First-principles data

At the PET-MAD-S 1.6 (machine-learned potential) level, monoclinic Pt3PdGeSi3 in Pm, #6 shows an average volume per atom of 15.4 Å³ per atom. According to PBEsol, CuPt-ordered InAs0.5Sb0.5 in R3m, #160 (-1% biaxial strain in the (10-10) plane) has an average volume per atom of 31.0 Å³ per atom. According to PET-OMAD-S (machine-learned potential), TiPO4 in Cmcm has an average volume per atom of 10.6 Å³ per atom. Experimentally, it has a volume of 11.09 Å³/atom (diffraction). At the PBE level, monoclinic Pb3Ge7 in Cm, #8 shows an average volume per atom of 29.0 Å³ per atom. According to PBEsol, triclinic Sn2Si7C in P1, #1 (-2.4% biaxial strain in the (001) plane) (remark: doubtful: it relaxed to a cell whose proportions differ from the given one's by over 8%) has an average volume per atom of 19.2 Å³ per atom. At the PET-OMAD-S (machine-learned potential) level, monoclinic Zr4AgCu in C2/m, #12 (+1.5% uniaxial strain along [010]) shows an average volume per atom of 19.7 Å³ per atom. According to PET-OMat-S (machine-learned potential), trigonal Ag8Cu7Al in P3m1, #156 (+0.75% uniaxial strain along [11-20]) has an average volume per atom of 15.2 Å³ per atom. At the PET-OMat-S (machine-learned potential) level, hexagonal Ag2AlBC2 in P-6m2, #187 (at 2 GPa) shows an average volume per atom of 12.1 Å³ per atom. According to EAM (force field), hexagonal TiTa in P-6m2, #187 has an average volume per atom of 17.7 Å³ per atom. According to RPBE, trigonal MgSiNSb in P3m1, #156 (-1% uniaxial strain along [0001]) has an average volume per atom of 20.5 Å³ per atom. According to PET-OMAD-S (machine-learned potential), orthorhombic SrTaP2I in Ima2, #46 has an average volume per atom of 26.0 Å³ per atom. According to GFN1-xTB (tight binding), trigonal TiO2 in P3_121, #152 (-0.5% uniaxial strain along [0001]) has an average volume per atom of 17.0 Å³ per atom. In experiments on unstrained TiO2 (P42/mnm), the volume is 10.41 Å³/atom (diffraction). At the PBEsol level, tetragonal In6AlAs7 in I-4m2, #119 (-1.5% uniaxial strain along [110]) shows an average volume per atom of 27.2 Å³ per atom. According to r2SCAN+D3(BJ), hexagonal Cs3AuTe in P6_3/mmc, #194 has an average volume per atom of 61.0 Å³ per atom. At the r2SCAN level, rhombohedral LaLuCO in R3m, #160 (-3% uniaxial strain along [0001]) shows an average volume per atom of 16.3 Å³ per atom. According to LDA, tetragonal ordered Hf0.5Zr0.5Se2 in I-4m2, #119 has an average volume per atom of 24.4 Å³ per atom. According to GFN1-xTB (tight binding), nantokite (CuCl) (-1% uniaxial strain along [001]) has an average volume per atom of 20.9 Å³ per atom. Experimentally, unstrained CuCl (F-43m) has a volume of 19.90 Å³/atom (diffraction). According to r2SCAN+rVV10, PbAs2Se2Te2 in R-3m has an average volume per atom of 27.2 Å³ per atom. According to PET-MAD-S 1.6 (machine-learned potential), orthorhombic InAlNAs in Pmm2, #25 has an average volume per atom of 18.3 Å³ per atom. At the PBEsol level, triclinic ordered Rb0.5K0.5AsF6 in P-1, #2 (-0.8% biaxial strain in the (001) plane) shows an average volume per atom of 15.0 Å³ per atom. At the SevenNet-l3i5 (machine-learned potential) level, rhombohedral CdSnSb2 in R3m, #160 (-4.5% biaxial strain in the (0001) plane) shows an average volume per atom of 34.9 Å³ per atom. At the r2SCAN level, RuAl2 in Fddd (+1% uniaxial strain along [100]) shows an average volume per atom of 13.8 Å³ per atom. At the LDA level, tetragonal ScInP2 in P4/mmm, #123 shows an average volume per atom of 19.1 Å³ per atom. According to r2SCAN, V4CN3 in P3m1 (at 3 GPa) has an average volume per atom of 10.7 Å³ per atom.